[DFT (LDA)] RuHfI₂Br₄ in C2/m: highest zone-center phonon frequency of the computed cell = 258.7 cm^-1
[PET-OMat-S (machine-learned potential)] Cr₂MnSe₄ in P1̄, -1% biaxial strain in the (001) plane (remark: doubtful): highest zone-center phonon frequency of the computed cell = 264.3 cm^-1, strain energy per atom = 1.338 meV per atom, ⟨σ∥⟩ (tension positive) = -1.050 GPa
[r²SCAN+D3(BJ)] AsPO₂F₂ in P1: highest zone-center phonon frequency of the computed cell = 905.3 cm^-1
[DFT-r2SCAN] K4Ga3BC4 in Imm2: highest zone-center phonon frequency of the computed cell = 865.8 cm^-1
[DFT-PBEsol] Fr2AgAuS2 in C2/m: highest zone-center phonon frequency of the computed cell = 332.8 cm^-1, FrAgS–FrAuS mixing energy (Cmcm endmembers as reference) = -1.239 meV per atom
[PET-OMat-S (machine-learned potential)] ZnRh₃Ca₂ in R3̄m: highest zone-center phonon frequency of the computed cell = 248.2 cm^-1
[DFT-r2SCAN] FeYOSe₂ in C2/m (remark: doubtful): highest zone-center phonon frequency of the computed cell = 475.9 cm^-1
[DFT-r2SCAN] ZnCaOS in P6₃mc: highest zone-center phonon frequency of the computed cell = 620.2 cm^-1
[DFT-HSE06] NbLiSe₃ in R3c: highest zone-center phonon frequency of the computed cell = 319.8 cm^-1
[r²SCAN+D3(BJ)] BiInS in C2/m: highest zone-center phonon frequency of the computed cell = 278.4 cm^-1
[DFT-r2SCAN] Cs4CuAg3Po4 in I-42m: highest zone-center phonon frequency of the computed cell = 94.75 cm^-1
[DFT-r2SCAN] WO3 in P4/nmm, -1.2% biaxial strain in the (100) plane: highest zone-center phonon frequency of the computed cell = 1065 cm^-1, strain energy per atom = 3.162 meV per atom, ⟨σ∥⟩ (tension positive) = -3.097 GPa
[DFT (LDA)] InAgSeS in I2₁2₁2₁: highest zone-center phonon frequency of the computed cell = 308.8 cm^-1
[PET-OMat-S (machine-learned potential)] SnPb₂STeSe in C2: highest zone-center phonon frequency of the computed cell = 159.8 cm^-1
[DFT-HSE06] Sn₂Ag in I4/mcm (remark: doubtful: differences from other cells or methods may come from unequal k-meshes, smearings or other settings): highest zone-center phonon frequency of the computed cell = 146.0 cm^-1
[DFT-r2SCAN] Ti3AlC in Pm-3m: highest zone-center phonon frequency of the computed cell = 694.5 cm^-1, Voigt-Reuss-Hill Poisson ratio ν_VRH = 0.228, isotropic aggregate VP = 8.543 km s⁻¹, polycrystalline transverse sound velocity = 5.071 km s⁻¹, Debye temperature from elastic constants = 685.4 K; vs experiment: Poisson's ratio = 0.25 (powder)